Simulation summary

Compound  Space group  Case  measured  Functional  Remark  Result
Sb2S3 (antimony sulfide)  C2/m  uniaxial strain ∥ [100]: -4.5%  -  PBE+D3(BJ)  -  electron effective mass 0.23 electron masses
Ga2O3  R-3c  on the lattice of Al2O3  unstrained Ga2O3 (α, corundum, R-3c): band gap 5.1 eV  WC  -  calculated band gap 3.97 eV
CuAu-ordered copper indium diselenide  -  external pressure of 2 GPa  CuInSe2 (I-42d) at ambient pressure: volume 24.26 Å³/atom (diffraction)  r²SCAN+D4  -  volume 23.6 Å³ per atom
L12-ordered Cu3Ag  -  -  -  AM05  -  volume 12.7 Å³ per atom
MnTe (manganese telluride)  -  2D sheet  -  PBE  not the ground state  magnetic moment 0.73 μB per atom
Ti2CN  P4/mmm  external pressure of 4 GPa  -  PBE  -  density of states within about 0.2 eV of the Fermi level 0.304 states/eV per atom; mean Fermi velocity 6.150 10⁵ m/s
InGaAlAs3  P3m1  -3% biaxial strain in the (0001) plane  -  PBE  -  volume 24.4 Å³ per atom
IrCo  Pm  -  -  PET-OMat-S (machine-learned potential)  -  lowest optical phonon at the zone centre (negative if imaginary) 84.44 cm⁻¹
NaW2S4  P2/m  -  -  PBE  -  density of states within about 0.2 eV of the Fermi level 0.615 states/eV per atom
PbSiC2  P3m1  P3m1 site ordering, fraction of unlike pairs = 38%  -  PBE  -  energy relative to the P63mc order 14.79 meV/atom
GaAlO3  R-3  uniaxial strain ∥ [0001]: +2.4%  -  PBE  doubtful  hole mass (harmonic mean over directions) 1.644 m_e
HfWTi2O8  Cmmm  -  -  r2SCAN  -  formation energy -3.06 eV per atom
Sr2TiSnO6  P4/mmm  [110], [001] shear strain component = +2.25%  -  PBE  doubtful  hole mass (harmonic mean over directions) 1.155 m_e
h-magnesium oxide  -  -2.4% isotropic strain within the (11-20) plane  unstrained MgO (magnesia, Fm-3m): density 3.58 g/cm³  PBE  -  lattice constant a 3.479 Å; lattice constant c 4.129 Å; density 3.017 g/cm³; mean distance to the nearest neighbour 2.033 Å; shortest distance from Mg to its first shell of neighbours 2.033 Å; longest distance from Mg to its first shell of neighbours 2.064 Å
BiRuV2O6  R3  -  -  PET-OMat-S (machine-learned potential)  not the ground state  volume 12.0 Å³ per atom
HgCd2Te3  P3m1  -  -  PBEsol  -  volume 34.5 Å³ per atom
ThP  Pm-3m  -  ThP (NaCl type, Fm-3m): density 8.81 g/cm³ (298 K, P-deficient)  r2SCAN  -  density 9.700 g/cm³; mean distance to the nearest neighbour 3.081 Å; lattice constant a 3.558 Å; mean distance from the P site to its 8 nearest neighbours 3.081 Å
Ruddlesden-Popper Ba2ZrO4  I4/mmm  -  -  HSE06  -  calculated band gap 4.60 eV
Li2CoMn3O8  R3m  -  -  PBEsol  -  largest spin moment on one atom 2.376 μB
ordered Mg0.125Zn0.875O  Cm  uniaxial strain ∥ [100]: +2%  -  PBEsol  -  hole mass (harmonic mean over directions) 0.511 m_e; energy relative to the unstrained cell 1.846 meV/atom; uniaxial stress, positive in tension 2.677 GPa
LaNi2Zn  P6_3/mmc  -1.2% isotropic strain within the (0001) plane  -  MACE-MPA-0 (machine-learned potential)  -  volume 16.3 Å³ per atom
ordered MgSn0.5Ge0.5O3  R3  -0.5% isotropic strain within the (0001) plane  -  PBE  -  calculated band gap 3.03 eV
Nb2VN3  P-6m2  +1.2% isotropic strain within the (0001) plane  -  PBEsol  -  density of states within about 0.4 eV of the Fermi level 0.222 states/eV per atom; energy relative to the unstrained cell 6.399 meV/atom; mean in-plane stress, positive in tension 8.712 GPa
Ga3AlIn2N6  P31m  uniaxial strain ∥ [1-100]: +3%  -  PET-OMat-S+D3(BJ) (machine-learned potential)  -  energy relative to the unstrained cell 7.852 meV/atom; uniaxial stress, positive in tension 6.491 GPa
AlBNP  P-6m2  uniaxial strain ∥ [11-20]: +1%  -  PBE+D3(BJ)  -  lattice constant c 6.502 Å; density 2.434 g/cm³; mean distance to the nearest neighbour 1.824 Å; shortest distance from N to its first shell of neighbours 1.826 Å; longest distance from N to its first shell of neighbours 1.830 Å; mean transverse strain -0.190 %
ordered In0.5Ga0.5S0.125Se0.875  P3m1  +1.5% isotropic strain within the (0001) plane  -  SevenNet-l3i5+D3(BJ) (machine-learned potential)  -  volume 27.4 Å³ per atom
Ni3Sn2Sb2  C2/m  -  -  r2SCAN  -  formation energy -0.15 eV per atom
wurtzite cadmium sulphide  -  +1% isotropic strain within the (10-10) plane  -  SevenNet-l3i5+D3(BJ) (machine-learned potential)  -  energy relative to the unstrained cell 1.016 meV/atom; mean in-plane stress, positive in tension 0.646 GPa
LuCo3B2  P6/mmm  -  -  PBEsol  without LO-TO splitting  highest zone-center phonon 643 cm⁻¹
Cs3Fe2ZnF9  P6_3/mmc  -  -  PBE+U  -  largest spin moment on one atom 3.780 μB
tetragonal PTO  -  uniaxial strain ∥ [001]: +3.6%  -  HSE06  -  calculated smallest direct gap 3.844 eV
As3Al2B3N8  Pmm2  -  -  rev-vdW-DF2  -  density of states within about 0.4 eV of the Fermi level 0.253 states/eV per atom